Computed values

| formula | symmetry | case | method | remark | result | experiment |
|---|---|---|---|---|---|---|
| YMg4Rh | Pmma | - | r2SCAN+rVV10 | - | shear modulus of elasticity 26 GPa; Young's modulus E 67 GPa | - |
| Bi4Ru6O19 | P1, #1 | - | r2SCAN | - | shear modulus of elasticity 48 GPa; Young's modulus E 121 GPa | - |
| TiV3O9 | P2_1/c, #14 | - | r2SCAN+U | - | formation enthalpy -2.5 eV per atom | - |
| BaNdEuNbO6 | P-1 | - | r2SCAN | - | shear modulus of elasticity 61 GPa; Young's modulus E 158 GPa | - |
| Ti6Fe7Al16 | Fm-3m, #225 | - | r2SCAN | - | V/N 14 A^3/atom | - |
| CuCd2AlTe4 | I-42m, #121 | neutral missing cadmium atom (v_Cd), Cd-rich growth conditions | r2SCAN | - | energy of formation 2.1 eV | - |
| K2MgGeTe4 | I-42m, #121 | - | r2SCAN+rVV10 | - | volumetric mass density 4.37 g/cm3; signed distance to the hull of all other phases (positive above) -28 meV per atom; energy of cohesion 3.07 eV per atom | - |
| In3VO7 | Cmcm, #63 | - | r2SCAN+U | - | shear modulus of elasticity 70 GPa; Young's modulus E 185 GPa | - |
| Sc2GeN | P6_3/mmc, #194 | (10-10) slab | r2SCAN+rVV10 | - | surface energy γ 1.5 J/m2 | - |
| GeSb2Se4 | R3m, #160 | - | r2SCAN+rVV10 | - | sliding barrier ΔE_slide 2.93 meV/Å^2; sliding energy barrier (higher value if there are two interlayer gaps) 2.93 meV/Å^2 | - |
| rocksalt MnS | - | (100) slab | r2SCAN+rVV10 | - | surface energy γ 0.6 J/m2 | - |
| CdBe2Se3 | Fdd2, #43 | copper incorporated on the cadmium sublattice (Cu_Cd) | the study of a defect (r2SCAN, against HSE06's band edges, with one trapped carrier's self-interaction removed) | - | defect formation energy (DFE) with E_F at the center of the band gap, under defect-favoring growth conditions -0.33 eV; defect formation energy E_f (most stable site, E_F at mid-gap, growth conditions favoring the defect) -0.33 eV | - |
| TaReO6 | P2_1/m, #11 | - | r2SCAN+rVV10 | - | volumetric mass density 7.57 g/cm3; signed distance to the hull of all other phases (positive above) 43 meV per atom; energy of cohesion 6.43 eV per atom | - |
| 4H-SiC | - | - | r2SCAN | - | volumetric mass density 3.22 g/cm3; signed distance to the hull of all other phases (positive above) -299 meV per atom; energy of cohesion 6.44 eV per atom | density = 3.21 g/cm³ (4-layer polytype, ceramic, sintered, mixed 4H/6H, powder with 0.6 wt% O); SiC (zincblende, F-43m): cohesive energy = 6.15 eV per atom |
| SrZnAsF | P4/nmm | (103) surface | r2SCAN | - | surface energy γ 0.7 J/m2 | - |
| Cu2CdSiTe2Se2 | Fmm2, #42 | - | r2SCAN+rVV10, with faces that a learned potential relaxed and DFT didn't | - | formation energy of a 5 nm nanoparticle from MLIP-relaxed slabs (no DFT relaxation) -0.210 eV per atom | - |
| monoclinic Bi2Te2O5(TeO3)2 | - | - | HSE06 | - | calculated electronic band gap 4.1 eV | - |
| Ti3Si2 | P4/mbm, #127 | - | r2SCAN | - | formation enthalpy -0.8 eV per atom | - |
| MgTi11B24 | R-3m, #166 | - | r2SCAN | - | V/N 9 A^3/atom | - |
| tau-Co20Al3B6 | - | - | r2SCAN | - | bulk modulus 219 GPa | - |
| Mg5SeS4 | R-3m, #166 | - | HSE06 | - | V/N 18 A^3/atom | - |
| Be15Ge16SbP32 | P-4, #81 | - | r2SCAN | - | V/N 18 A^3/atom | - |
| YNi3Sn2 | P-62m | - | r2SCAN | - | magnetic moment per atom 0.0 μ_B/atom | - |
| TiNi2Rh | P4/mmm, #123 | (101) slab | r2SCAN | - | work function 4.1 eV | - |
| ZrTaTc2 | Fm-3m, #225 | - | r2SCAN | - | V/N 17 A^3/atom | - |
| Nb2Mn3Al | P6_3/mmc, #194 | (20-21) slab | r2SCAN | - | surface energy γ 2.3 J/m2 | - |
| Zr3O3N2 | Cmcm, #63 | - | r2SCAN | - | shear modulus of elasticity 74 GPa; Young's modulus E 196 GPa | - |
| Be2Ge2AsP3 | C2, #5 | (111) slab | r2SCAN+rVV10 | may be polar | surface energy γ 1.4 J/m2 | - |
| Nb6FeRh | Pm-3, #200 | - | r2SCAN | - | V/N 17 A^3/atom | - |
| YInSe3 | R3m, #160 | (0001) slab | r2SCAN+D4 | may be polar | surface energy γ 0.2 J/m2 | - |
| Ba8La15CrO32 | R-3m, #166 | (21-31) slab | r2SCAN | - | surface energy γ 0.9 J/m2 | - |
| BaLa2PtO5 | P4/mbm, #127 | - | r2SCAN+rVV10 | - | V/N 16 A^3/atom | volume = 15.73 Å³/atom (diffraction) |